Simulation summary

| Compound | Space group | Case | Theory | Remark | Result | experiment |
|---|---|---|---|---|---|---|
| TaP | R3m | - | DFT (r2SCAN) | - | average DOS within approximately ±0.2 eV of the Fermi level 0.468 states/eV per atom; ⟨v<sub>F</sub>⟩ 3.974 10⁵ m/s; ħω_p (directional average) 4.081 eV; intraband plasma frequency ω<sub>p</sub> (E ∥ ab) 4.554 eV; Drude plasma energy ħω_p along the c axis 2.915 eV; direction-averaged ρλ 14.76 10⁻¹⁶ Ω m² | - |
| SrBa<sub>2</sub>PbTeSe<sub>3</sub> | Pm, No. 6 | - | PET-OMAD-S (machine-learned potential) | - | mean atomic volume 33.7 Å³/atom | - |
| Co3Al2Ge2 | Immm | -1% biaxial strain in the (100) plane | SOGGA | - | average DOS within approximately ±0.2 eV of the Fermi level 0.489 states/eV per atom | - |
| HfSnGe<sub>2</sub>O<sub>8</sub> | Cmmm, No. 65 | - | DFT (PBEsol) | without LO-TO splitting | highest phonon wavenumber at q = 0 (without LO–TO splitting) 796 cm^-1 | - |
| SrIn<sub>2</sub>Ag<sub>3</sub> | P6/mmm, No. 191 | - | SCAN | doubtful: it includes the strain energy of another functional's geometry | formation energy from the elements -0.28 eV per atom | - |
| TiZr<sub>2</sub>S<sub>2</sub>Se<sub>4</sub> | C2/m, No. 12 | - | HSE06+D3(BJ) | - | computed minimum direct band gap 0.967 eV | - |
| MnIrCoGe | F-43m | - | PET-OMat-S (machine-learned potential) | without LO-TO splitting | highest phonon wavenumber at q = 0 (without LO–TO splitting) 242 cm^-1 | - |
| full-Heusler Sr<sub>2</sub>AuBi | - | on the lattice of Sr2AuSb | hybrid DFT (HSE06) | - | computed band gap 0.62 eV | - |
| 1T-PdSe2 | P-3m1 | - | r2SCAN+D3(BJ) | without LO-TO splitting | highest phonon wavenumber at q = 0 (without LO–TO splitting) 232 cm^-1 | PdSe2 (orthorhombic puckered pentagonal layered, Pbca): highest zone-centre phonon = 271.5 cm⁻¹ (300 K, Raman) |
| Sn<sub>5</sub>SSe<sub>3</sub>Te | R3m, No. 160 | - | DFT (r2SCAN) | - | a-axis length 4.262 angstrom; lattice parameter c 53.84 angstrom; density 5.825 g cm⁻³; average nearest-neighbor distance 2.894 angstrom | - |
| Ag<sub>2</sub>Ga<sub>2</sub>STe<sub>3</sub> | C2, No. 5 | at 3 GPa | DFT (r2SCAN) | - | lowest Γ-point phonon frequency excluding acoustic modes (imaginary reported as negative) 32.54 cm^-1 | - |
| Ag<sub>2</sub>H<sub>6</sub>P<sub>2</sub>IBr | Pm, No. 6 | - | DFT (PBEsol) | - | polycrystalline transverse sound velocity 1.042 km s⁻¹; Debye temperature Θ<sub>D</sub> from the average sound velocity 134.2 K | - |
| AuInS<sub>2</sub> | P-4m2, No. 115 | - | hybrid DFT (HSE06) | - | mean atomic volume 24.1 Å³/atom | - |
| chalcopyrite MgSiP<sub>2</sub> | - | at 1.5 GPa | DFT (PBEsol) | - | lowest Γ-point phonon frequency excluding acoustic modes (imaginary reported as negative) 110.3 cm^-1; direction-averaged lattice contribution to the thermal conductivity at 300 K 15.38 W/(m·K); basal-plane (⊥ c) lattice thermal conductivity at T = 300 K 15.96 W/(m·K); lattice thermal conductivity κ<sub>L</sub> along c at 300 K 14.23 W/(m·K); mean κ<sub>lat</sub> of the monoisotopic crystal at T = 300 K 15.65 W/(m·K) | - |
| CoN | F-43m | - | DFT (PBEsol) | without LO-TO splitting | highest phonon wavenumber at q = 0 (without LO–TO splitting) 644 cm^-1 | - |
| ScTe | P6<sub>3</sub>/mmc, No. 194 | -0.8% biaxial strain in the (0001) plane | hybrid DFT (HSE06) | - | lowest Γ-point phonon frequency excluding acoustic modes (imaginary reported as negative) 75.88 cm^-1 | - |